Formula, Symmetry, System, Method, Atomic volume [Å^3/atom], experimental value
CaGaPO, P3m1, -, PET-MAD-S 1.6 (machine-learned potential), 17.7, -
VO (vanadium monoxide), P4/nmm, -, optB88-vdW, 9.0, VO (Fm-3m): volume = 8.57 Å³/atom (diffraction)
InGaAl2AsPSb2, P1, -, HSE06, 26.5, -
NaCaLaBr6, P3, -, MACE-MPA-0 (machine-learned potential), 28.8, -
Sr2CaGaN3, P4/mmm, -, SevenNet-l3i5 (machine-learned potential), 18.8, -
Mg3Sc, P63/mmc, -, SCAN+rVV10, 22.5, -
Mg4P2O, I4/mmm, -, r2SCAN, 15.5, -
Ti2NbGa, Fm-3m, -, PBEsol, 15.9, -
BAl2P3, Immm, -, r2SCAN, 14.1, -
PdAuIn, Imma, -, HSE06, 20.9, -
Au4Al3, I4/mmm, -, r2SCAN, 16.5, -
Mo3As2P, R32, -, PBEsol, 15.3, -
K2RbYI6, R3, -, SevenNet-l3i5 (machine-learned potential), 52.0, -
Sc6AlN7, Immm, -, PBEsol, 10.8, -
Lu3AgO6, P-1, -, r2SCAN+rVV10, 12.6, -
Cd3ZnSe3Te, Cm, +1.5% axial strain in the [100] direction, Stillinger-Weber (force field), 28.0, -